With r²SCAN+rVV10, we obtain for a 2D sheet of ordered Hf0.5Zr0.5S2 (P21/m) (thickness of 2 layers) an ionisation energy of 6.7 eV. Calculations on Hf3TiAuZn (Cm) with WC yield a density of states within about 0.4 eV of the Fermi energy of 0.651 states/eV per atom. With DFT-HSE06, we obtain for lonsdaleite Ge (0001) (H-passivated thin film, t = 6.7 Å) an electron affinity of 3.8 eV. Calculations on the (10-11) surface plane of heazlewoodite (Ni3S2) (12.2 Å slab) with DFT-r2SCAN yield a workfunction of 4.7 eV. Calculations on CdPbSeTe (11-20) (P3m1) (6.9 Å slab) with optB88-vdW yield an electron affinity of 3.6 eV. With DFT-r2SCAN, we obtain for RbSn4P3O12 (F-43c) a ΔE_f of -2.1 eV/atom. Calculations on Ga4AlSb5 (R3m) with DFT-PBEsol (remark: without LO-TO splitting) yield a highest phonon wavenumber at q = 0 (without LO–TO splitting) of 322 cm-1. Calculations on Ba2CaTa3O9 (P-3m1) with SevenNet-l3i5 (machine-learned potential) yield a bulk modulus of 182 GPa. With DFT-PBE, we obtain for Sb2SeTe2 (Cm) a cell parameter a of 21.23 angstrom, a b-axis length of 4.241 angstrom, a lattice constant c of 7.324 angstrom, a ρ of 5.857 g/cm^3, a mean nearest-neighbour distance of 2.959 angstrom and an angle between the a and c axes of the conventional cell of 96.64 °. Calculations on NaLiTaNbO6 (R3) with DFT-PBE yield a ΔE_f of -2.6 eV/atom. Calculations on ordered Ga0.6Al0.4Sb (100) (I-4m2) (4.4 Å slab) with DFT-PBE yield an electron affinity of 4.0 eV. With PBE+D3, we obtain for In3NAsSb (P3m1) a density of states within about 0.4 eV of the Fermi energy of 0.190 states/eV per atom. Calculations on a neutral Mg-on-Zn antisite in MgZnCl4 (P2/m) (24-atom cell, from the pure elements) with PET-OMat-S+D3(BJ) (machine-learned potential) yield a defect formation enthalpy ΔH_f of -2.4 eV. Calculations on K2La2SiC3O12 (Pm) with SevenNet-0 (machine-learned potential) yield a frequency of the highest optical mode at Γ in the computed cell of 1542 cm-1. With DFT-PBEsol, we obtain for K2PtF6 (P-3m1) (remark: doubtful) a cell parameter a of 5.713 angstrom and a lattice constant c of 4.522 angstrom. As measured, it has a = 5.76, c = 4.64 Å (diffraction). With DFT-r2SCAN, we obtain for As_{S} (site 2 of 2) in ordered HgS0.8Te0.2 (I-4m2) (doped with 25% arsenic) a calculated HOMO-LUMO gap of 0.000 eV. Calculations on a sheet of BN (P-6m2) (1 layer) with SCAN yield an electron affinity of 0.8 eV. Experiment gives BN (cubic, F-43m) an electron affinity of -0.3 eV. Calculations on C_{Ge} in ordered Si0.5Ge0.5 (R-3m) (-1% (0001) biaxial strain ({111} of the parent cubic lattice), 1 out of 14 replaced) with DFT-PBEsol yield an energy of substitution of 1.4 eV. Calculations on CoAgAl (100) (I4mm) (7.3 Å slab) with DFT-PBE yield a surface energy of 1.8 J/m^2. With DFT-PBE, we obtain for dhcp Co (0001) (6.1 Å slab) a net spin moment of 1.6 μB/atom. Calculations on NaNCO (R3m) with SevenNet-0 (machine-learned potential) yield a ΔE_f of -1.0 eV/atom. When it is measured, the formation enthalpy is -405 kJ/mol (298.15 K, critically evaluated thermochemical data). With DFT-PBEsol, we obtain for S substituting for P (site 1 of 2) in Al3InGa2P3As3 (Cm) (1 in 9) (remark: doubtful) an energy of substitution of 0.2 eV. Calculations on Co2PdNiGe4 (Pm) with PET-OMat-S (machine-learned potential) yield a ΔE_f of -0.3 eV/atom. Calculations on a neutral C vacancy (next to 4 Hf and 2 Zr) in Hf3ZrC3N (Pmmm) (32-atom cell, from the pure elements) with revTPSS (remark: doubtful: it includes the strain energy of another functional's geometry) yield a defect formation enthalpy ΔH_f of 1.6 eV. With DFT-r2SCAN, we obtain for 6H-ZnS (10-10) (P63mc) (4.4 Å slab) a calculated min. direct gap of 1.133 eV. In experiments on bulk ZnS (6H, P63mc), the band gap is 3.84 eV. Calculations on O_{i}^{0} in cubic SrHfO3 (40 atoms/cell) with DFT-HSE06 yield a calculated maximum gap around the Fermi energy of 3.059 eV, a calculated HOMO-LUMO gap of 1.603 eV, a total spin moment m_s of the cell of 2 μB and a maximum atom-resolved spin moment of 1.183 μB. In the lab, undoped SrHfO3 (cubic perovskite, Pm-3m) shows a band gap of 6.1 eV. Calculations on CdBiO2Br (010) (P21/m) (8.4 Å slab) with DFT-HSE06 yield an electron affinity of 3.1 eV. With PET-MAD-S 1.6 (machine-learned potential), we obtain for ZrTiN (Cmmm) a lowest ω_opt(Γ) (< 0 if imaginary) of 41.56 cm-1. With PET-OMAD-S+D3(BJ) (machine-learned potential), we obtain for Sn4S6TeSe (R3m) a bulk modulus of 41 GPa. Calculations on MgCd5S6 (P31m) with r²SCAN+rVV10 yield a calculated VBM–CBM gap of 2.0 eV. Calculations on ZrGeO4 (001) (I41/a) (10.5 Å slab) with HSE06@PBE yield a calculated VBM–CBM gap of 5.8 eV. With optB88-vdW, we obtain for the (11-20) surface of rhombohedral Sb (R-3m) (8.8 Å film) (remark: doubtful: it includes the strain energy of another functional's geometry) a surface energy of 0.5 J/m^2.